Compound; Symmetry; Case; Functional; Remark; Result; expt.
trigonal Al3PAs2; P3m1; constrained to the Ga3PAs2 lattice; DFT-PBEsol; without LO-TO splitting; highest phonon wavenumber at q = 0 (without LO–TO splitting) 433 cm-1; -
6H-SiC; P63mc; started as P63mc (form 1); PET-OMat-S (machine-learned potential); -; E_form -0.3 eV atom⁻¹; formation enthalpy = -65.2 kJ/mol (6H, 298 K)
rhombohedral CdBeSSe; R3m; -; DFT-PBEsol; -; "stiffness matrix element C13 45.05 GPa; stiffness matrix element C33 144.0 GPa; stiffness matrix element C44 24.23 GPa; Voigt-Reuss-Hill Poisson ratio ν_VRH 0.319; isotropic aggregate V_P 4.699 km s⁻¹; polycrystalline shear wave velocity 2.424 km s⁻¹"; -
tetragonal ordered BaZr0.5Ti0.5O3; P4mm; initial space group P4mm; DFT-PBE; -; static relative permittivity 71; -
trigonal VNbTaN3; P3m1; ε_[0001] = +3%, uniaxial; DFT (LDA); -; average transverse strain -0.526 %; -
ordered BiAsSe0.5S1.5Te; -; 2D sheet, constrained to the Bi2Sb2SeS3Te2 lattice; DFT-PBEsol; doubtful; VBM depth below vacuum 5.8 eV; -
CuAl2-type NiTa2; -; -; DFT-PBEsol; -; E_form -0.2 eV atom⁻¹; -
orthorhombic Ta3WO8; Cmmm; +1% (001) biaxial strain; revPBE; -; DOS within ~0.4 eV of E_F 0.429 states/eV per atom; -
hexagonal VYSe4; P-6m2; -; PBE+D3(BJ); -; atomic volume 23 Å³/atom; -
trigonal ordered WS0.75Se0.75Te0.5; P3m1; -; rev-vdW-DF2; -; "lattice constant a 3.305 Å; unit cell dimension c 26.25 Å; mass density 8.854 g/cm3; average nearest-neighbour interatomic distance 2.530 Å"; -
cubic LaFeO3; Pm-3m; at 2 GPa; TPSS; -; "DOS within ~0.2 eV of E_F 0.493 states/eV per atom; spin polarization P close to the Fermi level -60.61 %; largest local magnetic moment (spin contribution) 2.554 μ_B"; LaFeO3 (Pnma) at ambient pressure: ordered moment = 4.65 μB (for Fe, 43 K, neutron powder diffraction)
orthorhombic CrNbZrN3; Imm2; constrained to the TaNbCrN3 lattice; DFT-PBEsol; -; "DOS within ~0.2 eV of E_F 0.456 states/eV per atom; spin polarization P close to the Fermi level 7.88 %; largest local magnetic moment (spin contribution) 2.112 μ_B"; -